W3Ge (Pm-3n, cubic) / DFT (PBEsol) (remark: without LO-TO splitting) / maximum zone-center phonon frequency (no LO-TO splitting) 257 cm⁻¹
NaCl-type InTe, +2.4% equibiaxial strain in (111) / MACE-MPA-0 (machine-learned potential) / cell volume per atom 32 A^3/atom [measured: unstrained InTe (Fm-3m): volume 29.22 Å³/atom (diffraction)]
Al3GaP2AsSb (Pmm2, orthorhombic) / r2SCAN meta-GGA (remark: doubtful) / mh* (harmonic average over directions) 0.372 m_e
CdAu2Al (P4/mmm, tetragonal) / r2SCAN meta-GGA / heat of formation -0.2 eV per atom
BaAg2SiTe3Se (Cm, monoclinic) / HSE06 hybrid DFT / computed minimum vertical band gap 1.155 eV
Sc2AlHg (Fm-3m) / HSE06 hybrid DFT (remark: without LO-TO splitting) / maximum zone-center phonon frequency (no LO-TO splitting) 261 cm⁻¹
TlMgRhI6 (P312, trigonal) / DFT (PBEsol) (remark: doubtful) / ε∞ (isotropic average) 6.882 / isotropically averaged refractive index n(λ → ∞) 2.623
MgHf2C (R-3m, rhombohedral) / WC / N(E) within ~0.2 eV of EF 0.453 states/eV per atom / average Fermi velocity 3.673 10⁵ m/s
Ti2NiPd (P4mm, tetragonal) / HSE06 hybrid DFT / computed band-gap energy 0.0 eV
MnCoNi4 (Pmm2, orthorhombic), P = 5 GPa / r2SCAN meta-GGA / N(E) within ~0.2 eV of EF 0.824 states/eV per atom / spin polarization near the Fermi level -63.81 % / maximum local spin moment 3.590 Bohr magnetons
BaMnSnSb (Cmcm, orthorhombic) / PBEsol+SOC (remark: doubtful: the result may owe much to the strain of another method's geometry) / N(E) within ~0.2 eV of EF 0.746 states/eV per atom / maximum local spin moment 3.636 Bohr magnetons
Na2SrOsO6 (Fm-3m, cubic) / DD-r2SCANH / computed minimum vertical band gap 2.769 eV
WTiSi (Pmmn, orthorhombic) / r2SCAN meta-GGA / electron-phonon resistivity at 300 K 55 micro-ohm cm
alpha-CdSO4 (Pmn21) / PET-OMAD-S (machine-learned potential) / Hill-averaged shear modulus GH 25.81 GPa / VRH Young's modulus 67.61 GPa / Poisson's ratio (Voigt–Reuss–Hill average) 0.310 / aggregate compressional wave velocity VP 4.472 km/s / S-wave velocity of the polycrystalline material 2.348 km/s / Debye temperature ΘD from the average sound velocity 338.5 K
MgY3O (Pm-3m) / HSE06 hybrid DFT / cell volume per atom 23 A^3/atom
InGaBi2 (I-42d, tetragonal) / rev-vdW-DF2 (remark: doubtful: it includes the strain energy of another functional's geometry) / heat of formation 0.1 eV per atom